Simulation summary

[PBE+D3] CdCl2 (P-4m2) (remark: doubtful: it includes the strain energy of another functional's geometry): formation energy = -1.11 eV per atom [observed: CdCl2 (R-3m): formation enthalpy -391 kJ/mol (298 K, thermochemical tables)]
[PBE+U] Sr5Ta2V2O15 (P-3m1): formation energy = -3.13 eV per atom
[PBE] HfW3S4O4 (Cmmm): formation energy = -1.28 eV per atom
[vdW-DF-cx] Ru2CoNiSi8 (R3m) (remark: doubtful: it includes the strain energy of another functional's geometry): formation energy = -0.37 eV per atom
[PBE] SnBaSTe (Pmm2) (remark: doubtful: it includes the strain energy of another functional's geometry): formation energy = -0.97 eV per atom
[PBEsol] NbTaHfN3 (I4mm) (remark: doubtful: it includes the strain energy of another functional's geometry): formation energy = -1.38 eV per atom
[SCAN] SnSc2CdO6 (P-6m2) (remark: doubtful: it includes the strain energy of another functional's geometry): formation energy = -2.49 eV per atom
[PET-OMat-S (machine-learned potential)] tetragonal iron telluride (P4/nmm) (remark: doubtful: it includes the strain energy of another functional's geometry): formation energy = -0.06 eV per atom
[PBEsol] Y2Sc2InN5 (C2/m): formation energy = -1.51 eV per atom
[PBE] Sn2Cu3Ag3 (Pmm2): formation energy = 0.06 eV per atom
[r2SCAN] Al2YScN4 (P4/mmm): formation energy = -1.38 eV per atom
[revPBE+D3(BJ)] Ba2Sn (Pnma) (remark: doubtful: it includes the strain energy of another functional's geometry): formation energy = -0.66 eV per atom